When high-temperature tetragonal NbPO₅ (+2.25% shear strain between [001] and [100]) is calculated with HSE06@PBE, the theoretical minimum vertical band gap is 5.630 eV. When orthorhombic SiGe₇ (Pmm2) (+2.25% shear strain between [100] and [010]) is calculated with LDA, the lowest q = 0 optical phonon frequency ν_opt (minus sign if imaginary) is 76.91 cm⁻¹. We ran MACE-MPA-0 (machine-learned potential) on Sc2Ga2AlN5 (R3m) and found that its Voigt–Reuss–Hill shear modulus is 105.1 GPa, its Young's modulus E in the Hill approximation is 271.1 GPa, its C11 is 413.1 GPa, its C12 is 151.1 GPa, its C13 is 95.78 GPa and its C33 is 423.3 GPa. When a sheet of CdCl2 (+1% biaxial strain in its plane) is calculated with PW91, the E_vac − E_CBM is 4.28 eV. We ran PBEsol on hexagonal MgAuGa (P6̄2m) (-1% biaxial strain in the (11-20) plane) and found that its density of electronic states g(E) within roughly 0.2 eV on either side of the Fermi level is 0.271 states/eV per atom, its total energy per atom referenced to zero strain is 1.501 meV per atom and its mean in-plane normal stress in the tension-positive convention is -1.326 GPa. When rhombohedral YAlN₂ (R3̄m) is calculated with PW91, the atomic volume is 11.7 Å3/atom. We ran HSE06@PBE on SiO2 (I-4) and found that its theoretical Eg is 7.44 eV. Measurements on SiO2 (quartz, P3121) find a band gap of 9.0 eV (approximate). We ran SevenNet-l3i5+D3(BJ) (machine-learned potential) on rhombohedral InGaO₃ (R3̄) (-2% biaxial strain in the (0001) plane) and found that its atomic volume is 11.2 Å3/atom. In the lab, unstrained InGaO3 (P63/mmc) shows a volume of 11.42 Å³/atom (diffraction).